DFT results

Na3Sc3Zr2Se10 [C2/m] was studied in HSE06, where its calculated least direct gap equals 1.24 eV.

Within HSE06, Li5ON [R-3m, no. 166] is found to have a calculated band gap of 2.69 eV.

Within PBE, CsAuO [I4/mmm, no. 139] is found to have a density of 6.75 g/cm³, an energy above competing phases of -74 meV/atom and a cohesive energy of 3.15 eV/atom. As measured, CsAuO (tetragonal, KAgO type, I-4) has a density of 7.21 g/cm³ (X-ray).

Within r2SCAN+U+rVV10, K2CoCl6 [I4/mmm, no. 139] is found to have a formation energy of -1.33 eV/atom.

Within PBE, PdCl2 [C2/m] is found to have a formation energy of -0.51 eV/atom. Experiment gives PdCl2 (phase not stated) a formation enthalpy of -172 kJ/mol, or -0.594 eV/atom.

Within r²SCAN, Ti2TcRu [Fm-3m, no. 225] is found to have a volume of 14.6 Å³/atom.

Within r2SCAN+U, Mn3ScAl4O12 [Im-3, no. 204] is found to have a formation energy of -2.90 eV/atom.

Within PBEsol+DMFT at 600 K with a fixed double counting, paramagnetic, NaCo2S2 [I4/mmm] (double counting: fixed, kelvin: 600) is found to have a paramagnet's gap by DMFT of 0.0 eV, a mass enhancement by DMFT of 3.0, an electronic heat capacity coefficient γ by DMFT, per formula unit of 94.0 mJ/(mol K²), a paramagnet's largest lasting local moment along one axis by DMFT of 1.3 μB and a largest instantaneous local moment along one axis by DMFT of 1.83 μB.

monoclinic TlGaSe2 was studied in r²SCAN, where its volume equals 28.6 Å³/atom. In experiments on TlGaSe2 (C2/c), the volume is 28.00 Å³/atom (diffraction).

Within r²SCAN, K2EuTa2O7 [I4/mmm, no. 139] is found to have a calculated band gap of 0.00 eV.

Rb2PtS2 [Immm, no. 71] was studied in an optimally tuned hybrid (PBE-based, with a spin-orbit correction), where its calculated excess of the least direct gap over the band gap, by the optimally tuned hybrid equals 0.61 eV.

LuTiTaO6 [P2_1, no. 4] was studied in PBE, where its magnetic moment equals 0.00 μB/atom.

Sr2S [P-3m1, no. 164] was studied in PBE, where its volume equals 37.3 Å³/atom.

Within G0W0@r2SCAN, calcite LuBO3 [R-3c, no. 167] is found to have a calculated excess of the least direct gap over the band gap by G0W0, before the exciton of 0.37 eV.

Within PBE, ScMoF6 [P4/mbm, no. 127] is found to have a formation energy of -3.10 eV/atom.

MoCr3Si8 [P4/mmm, no. 123] was studied in r²SCAN, where its magnetic moment equals 0.00 μB/atom.

Ru2TiIn [Fm-3m, no. 225] was studied in r²SCAN, where its volume equals 15.4 Å³/atom.

SrCuIO6 [R3] was studied in r2SCAN+rVV10, where its volume equals 14.1 Å³/atom.

Within r²SCAN, CeCo5P3 [P4/mmm] is found to have a density of 7.50 g/cm³, a cohesive energy of 4.80 eV/atom and a states at Fermi level of 0.43 per eV per atom.

Within r²SCAN, CoSbSe [P2/m] is found to have a formation energy of -0.18 eV/atom.

Within r²SCAN, Fe3InSnS2 [R-3m, no. 166] is found to have a largest atomic moment of 2.46 μB, a magnetisation of 0.69 T, a size of the spin polarisation at Fermi level of 15 % and a lead of parallel spins over the best other order of 9 meV per magnetic atom.

Within r2SCAN+U, Ca2MgMo3O8 [C2/m, no. 12] is found to have a calculated band gap of 1.57 eV.

Within r²SCAN, Cs2CrTe2 [Ibam] is found to have a density of 4.30 g/cm³, an energy above competing phases of -8 meV/atom, a cohesive energy of 2.81 eV/atom and a states at Fermi level of 0.52 per eV per atom.

Hf2FeCo3Si4 [P-4m2] was studied in r²SCAN, where its formation energy equals -0.63 eV/atom.